Within Boltzmann equation in r²SCAN, BaGa4O7 (C2/c) is found to have a r2SCAN coherence fraction κC/(κP + κC) at 300 K of 8.00 %, a max-to-min anisotropy ratio of the phonon thermal conductivity at 300 K from r²SCAN BTE calculations of 1.67, a smallest eigenvalue of the κL tensor at 300 K (r2SCAN-BTE) of 3.70 W/m-K, an average frequency-normalised phonon broadening at 300 K at the r2SCAN level of 1.9 % and a mean κ_lat at T = 300 K obtained by solving the phonon Boltzmann equation with r2SCAN force constants of 4.62 W/m-K. Within r²SCAN, MgMoO4 (C2/m) is found to have a mean atomic volume of 19.2 Å^3/atom. Mg4Hf3Zr9C3N13 (R3m) was studied in r²SCAN, where its width of the photon-energy interval showing hyperbolic behaviour equals 0.00 eV, its C* value in CIELAB colour space equals 27, its CIE 1976 lightness (L*) equals 41, its CIE a* equals 24, its b* (yellowness/blueness) equals -13 and its minimum plasma frequency over polarization directions equals 4.68 eV. Within r²SCAN, YTe3 (Cmcm) is found to have a net spin moment of 0.00 Bohr magnetons per atom. Within GGA-PBEsol, MoRe4Si3 (I4/mcm) is found to have a G-modulus of 107 GPa and a Young's modulus E of 288 GPa. Within r²SCAN, Hf4Ni4Ga2SbAs (I-4) is found to have an incompressibility of 147 GPa. Within r²SCAN, Na16In4GeTe12 (I23) is found to have a D_calc of 4.03 g cm⁻³, a signed distance to the hull of all other phases (positive above) of 39 meV per atom and a cohesive energy of 2.66 eV/atom. Mg4FeO5 (I4/m) was studied in PBEsol+U, of the electrons alone, at long wavelengths, where its Δn equals 0.053 and its optical index n equals 1.927. Within HSEsol, MgNi3O4 (Pm-3m) is found to have an E_form of -1.85 eV/atom. Within G0W0@r²SCAN, Ag3Zn4Ga (P-6m2) (start: r²SCAN) is found to have a G0W0 quasiparticle lifetime of electrons 2 eV above the Fermi level of 16.0 fs, a hot-electron inelastic mean free path at 2 eV calculated with G0W0 of 16.4 nm, an inelastic lifetime τ of 2 eV holes in the G0W0 approximation of 13.5 fs, a hole λ_inel (2 eV, G₀W₀) of 14.0 nm and a hot-electron inelastic mean free path at 5 eV calculated with G0W0 of 4.1 nm. Within r²SCAN, SrCa2 (Immm) is found to have an incompressibility of 16 GPa. Ba4Pd6Sb17 (I-43m) was studied in r²SCAN, where its E_form equals -0.35 eV/atom. In the lab, ScAgSn (P-62m) shows a volume of 20.94 Å³/atom (293 K, diffraction). ScAgSn (F-43m) was studied in SCAN, where its mean atomic volume equals 22.2 Å^3/atom. K2TiTeO6 (Fm-3m) was studied in r²SCAN, averaged at 300 K, over all directions, where its average effective mass of holes equals 1.86 m₀. Within r²SCAN, half-Heusler MgPtSb (F-43m) is found to have a G-modulus of 38 GPa and a Young's modulus E of 102 GPa. Within HSE06 with spin-orbit coupling where it matters, over all directions, GeOsS (Pmn21) is found to have an effective mass of electrons of 0.67 m₀. Within r²SCAN, Hf6BC5 (C2/m) is found to have an ω_log of 36.7 meV and a r2SCAN-calculated λ × mean-squared phonon energy of 577 meV². Within r²SCAN+U, a NaNbSb2O6(201) slab (Pa-3) is found to have a surface energy γ of 0.78 J/m2. MgAu2HfS4 (P2/m) was studied in HSE, where its mean atomic volume equals 22.6 Å^3/atom. Within r²SCAN, TaMnRu2 (Fm-3m) is found to have an E_form of -0.40 eV/atom. LiBeAl3(NO2)F13 (R3m) was studied in r²SCAN+rVV10, where its net spin moment equals 0.00 Bohr magnetons per atom. Within r²SCAN, AcVO4 (I41/a) is found to have a net spin moment of 0.00 Bohr magnetons per atom. Re2RuIr (P-6m2) was studied in time-dependent r²SCAN, where its main peak position of the TDDFT energy-loss function equals 30.1 eV. Within r²SCAN, Li4ZnGa2 (R3m) is found to have a D_calc of 3.78 g cm⁻³, a signed distance to the hull of all other phases (positive above) of 17 meV per atom, a cohesive energy of 2.23 eV/atom and a N(EF) of 0.20 per eV per atom.